| Compound | Space group | Case | Method | Remark | Result | measured |
|---|---|---|---|---|---|---|
| YBiO4 | P2/c | - | DFT (r2SCAN) | - | average electron effective mass 0.39 m_e | - |
| GaAlP2 | P3m1, trigonal | constrained to the GaAlAs2 lattice | DFT-PBEsol | - | nearest-neighbor distance averaged over all atoms 2.452 Å; P-site bond length averaged over the 4 nearest neighbours 2.456 Å | - |
| half-Heusler ZrIrAs | F-43m, cubic | - | PBEsol on HSE06 bands + spin-orbit coupling | - | electron mobility averaged over all directions at 300 K 1747 cm² V⁻¹ s⁻¹; one-third of the trace of the hole mobility tensor at 300 K 330.8 cm² V⁻¹ s⁻¹ | - |
| CuAsS | P-3m1, trigonal | -1.6% equibiaxial strain in (10-10) | DFT (r2SCAN) | - | average volume per atom 19 Å^3/atom | unstrained CuAsS (Pnma): volume 19.37 Å³/atom (diffraction) |
| InAl2P2As | P3m1 | on the lattice of GaAl2P2As | ωB97X | - | calculated minimum direct band gap 7.547 eV | - |
| AuGaSe2 | C2, monoclinic | constrained to the AuInSe2 lattice | evGW0@PBEsol | - | calculated minimum direct band gap 1.291 eV | - |
| AgPSnS4 | Imma, orthorhombic | - | PET-OMAD-S (machine-learned potential) | - | heat of formation -0.2 eV/atom | - |
| 1T-ZrTe2 | - | under uniaxial strain of +2% in the [11-20] direction | r2SCAN+D3(BJ) | - | near-Fermi-level density of states (DOS, window half-width ≈ 0.2 eV) 0.198 states/eV per atom; average band velocity magnitude at EF 3.710 10⁵ m/s; strain energy 2.560 meV atom⁻¹; uniaxial stress (tension positive) 1.346 GPa | - |
| Fr2RbBiH5F | I4mm, tetragonal | - | HSE12 | doubtful: the cell and its end members may not have kept one structure | formation energy referenced to the Fm-3m phases of Fr2RbBiF6 and Fr2RbBiH6 -16.83 meV atom⁻¹ | - |
| MoN2 | P63/mmc, hexagonal | under uniaxial strain of +1.2% in the [11-20] direction | PET-OMAD-S (machine-learned potential) | - | direction-averaged lattice contribution to the thermal conductivity at 300 K 94.83 W/m·K; basal-plane (⊥ c) lattice thermal conductivity at T = 300 K 87.77 W/m·K; lattice thermal conductivity in the c direction at 300 K 109.0 W/m·K; directionally averaged lattice thermal conductivity at 300 K without isotope scattering 129.3 W/m·K | - |
| RhIn2 | I4/mcm, tetragonal | - | MACE-MPA-0 (machine-learned potential) | - | average volume per atom 21 Å^3/atom | - |
| SrCuZnGa2 | I-4m2, tetragonal | constrained to the SrAuZnGa2 lattice | DFT-PBEsol | - | ρλ along the c-axis 12.57 10⁻¹⁶ Ω m² | - |
| Ag2InGaTe4 | I-4 | - | hybrid DFT (HSE06) | - | calculated minimum direct band gap 1.081 eV | AgGa0.5In0.5Te2 (alloy, I-42d): band gap 1.14 eV (film, optical absorption) |
| MgHfSiO5 | Cc, monoclinic | - | HSE06+BSE | - | Eb (lowest direct exciton) 0.857 eV; first bright exciton energy EX 5.444 eV; refractive index at 589 nm including excitonic effects 1.889 | - |
| CaCuSn | P4/nmm, tetragonal | - | DFT (LDA) | - | near-Fermi-level density of states (DOS, window half-width ≈ 0.2 eV) 0.475 states/eV per atom | - |
| AgPCO | P21/m, monoclinic | - | rVV10 | - | compression modulus 15 GPa | - |
| CrTiSi3C5 | P3m1, trigonal | - | DFT-PBEsol | - | minimum optical phonon frequency ω_min at the Γ point (imaginary modes negative) 80.95 cm^-1 | - |
| β-cristobalite SiO2 | I-42d, tetragonal | +1.6% biaxial strain parallel to (001), zero out-of-plane strain | hybrid DFT (HSE06) | - | nearest-neighbor distance averaged over all atoms 1.610 Å; shortest Si–X distance (X in the first shell) 1.610 Å; longest center-to-vertex distance in the Si coordination polyhedron 1.610 Å | - |
| MgCu2SnTe4 | I-42m, tetragonal | - | LMBJ | doubtful | average electron effective mass 0.31 m_e | - |
| MnHgSeTe | P3m1, trigonal | - | DFT (r2SCAN) | not the ground state | average volume per atom 31 Å^3/atom | - |
| GaInSSe | R3m, rhombohedral | - | DFT-PBEsol | - | heat of formation -0.4 eV/atom | - |
| Ca3WO6 | P21/c | +2.25% shear strain between [100] and [010] | DD-r2SCANH | - | calculated minimum direct band gap 5.904 eV | - |
| Ag2ZnGeTe4 | I-4, tetragonal | - | PET-OMat-S (machine-learned potential) | - | minimum optical phonon frequency ω_min at the Γ point (imaginary modes negative) 27.18 cm^-1 | - |
| Ca4Pd4ZnAg | C2/m | - | DFT-PBEsol | - | speed of sound (longitudinal, polycrystalline) 4.276 km s⁻¹; transverse sound velocity vt of the polycrystalline aggregate 2.179 km s⁻¹; Debye temperature from elastic constants 263.6 K | - |